First-principles data

Ga2AsSb [Amm2]
functional: DFT-HSE06
calculated bandgap: 0.39 eV
observed: GaAs0.5Sb0.5 (alloy, F-43m): band gap = 0.81 eV

BiZnNO [P4/nmm, no. 129], pressurized to 12 GPa
functional: DFT-PBEsol
calculated bandgap: 0.75 eV

YSrBaSbO6 [I-4, no. 82]
functional: DD-PBE0
calculated bandgap: 6.33 eV

WPt4 intermetallic [I4/m, no. 87], ε_biax = +2.4% in the (110) plane
functional: OFR2
calculated bandgap: 0.00 eV

Ti3Rh2Cu2Al intermetallic [Pmm2, no. 25], ε_biax = +0.8% in the (001) plane
functional: LAK
calculated bandgap: 0.00 eV

W, -1.5% [111] uniaxial strain
functional: DFT-HSE06
calculated bandgap: 0.00 eV
observed: unstrained W (Im-3m): band gap = 0 eV (a metal, no gap)

W2Mo2Se3Te5 [Cm], at 4 GPa
functional: GW (G0W0 from r2SCAN)
calculated bandgap: 0.89 eV

K2SBr3Cl3 [Fmm2, no. 42]
functional: DFT-HSE06
calculated bandgap: 2.43 eV

Ca2Pd6Ga [C2/m], +2% uniaxial strain along [100]
functional: DFT-HSE06
calculated bandgap: 0.00 eV

LiRbGeF6 [P312, no. 149]
functional: MS2
calculated bandgap: 6.84 eV

In2Cu2BiSb [P-4m2], at 2 GPa
functional: DFT-PBEsol
calculated bandgap: 0.00 eV

ZrSn2SSe5 [P3m1, no. 156]
functional: optB86b-vdW
calculated bandgap: 0.58 eV

rutile-type PdF2
functional: DFT-PBEsol
remark: doubtful: a missing or small moment may come from starting with too little spin, or none
calculated bandgap: 0.00 eV

CO2 phase I
functional: r2SCAN+rVV10
calculated bandgap: 7.44 eV

LiCuAg3Zn4 [Imm2], +1% biaxial strain in the (010) plane
functional: DFT-HSE06
calculated bandgap: 0.00 eV

Rb4ZnCdSiSn [Cm, no. 8]
functional: DFT-HSE06
calculated bandgap: 0.70 eV

Ti3GeSi5 [I4mm, no. 107]
functional: MVS
calculated bandgap: 0.00 eV

SnAu2SbBi2 [Cm, no. 8], pressurized to 1 GPa
functional: optPBE-vdW
calculated bandgap: 0.00 eV

P [R-3m], at 4 GPa
functional: HSE06+D3
calculated bandgap: 1.57 eV
observed: P (black phosphorus (orthorhombic), Cmce) at ambient pressure: band gap = 0.33 eV (4.4 K, scanning tunneling spectroscopy)

CaLa2ZrO6 [R3]
functional: DFT-PBEsol
calculated bandgap: 4.37 eV

hafnium vanadium tin sulfide HfVSn3S10 [P3m1, no. 156]
functional: HLE17
calculated bandgap: 0.00 eV

tellurantimony (Sb2Te3), under +1.2% shear between [11-20] and [1-100]
functional: evGW0@r2SCAN
calculated bandgap: 0.34 eV
observed: unstrained Sb2Te3 (rhombohedral, R-3m): band gap = 0.3 eV

C4H12F4O2S2Sn2 [P-1, no. 2], pressurized to 4.5 GPa
functional: DFT (LDA)
calculated bandgap: 3.66 eV

FeMn2Ni [P2/m]
functional: AM05
remark: doubtful
calculated bandgap: 0.00 eV

Pb4Mg3S3Se4 [R3m, no. 160]
functional: OFR2
calculated bandgap: 0.49 eV

Ba2Ir2Al7Ga intermetallic [P2/m, no. 10]
functional: DFT-HSE06
calculated bandgap: 0.00 eV

LiGeN [Pnma]
functional: DFT-r2SCAN
calculated bandgap: 2.57 eV

CaCsSbCl6 [P312, no. 149], ε_biax = +0.5% in the (0001) plane
functional: DD-r2SCANH
calculated bandgap: 5.98 eV

La2Ir3CuTl4 intermetallic [P-4m2, no. 115]
functional: r2SCAN+D3(BJ)+SOC
calculated bandgap: 0.00 eV

lanthanum aluminum zirconium oxide La3Al15Zr5O37 [Cc, no. 9], using the La3Al15Ti5O37 cell parameters
functional: DFT-HSE06
remark: doubtful: the cells may differ in a second way, such as a distortion that only some of them made, so their differences needn't come from the stated change
calculated bandgap: 5.41 eV

V10Ru intermetallic [C2/m, no. 12], +2% (001) biaxial strain, out-of-plane dimension fixed
functional: DFT-r2SCAN
calculated bandgap: 0.00 eV

barium manganese fluoride BaMn2F6 [P-31m, no. 162], 120-degree spiral spin configuration
functional: PBEsol+U
calculated bandgap: 3.42 eV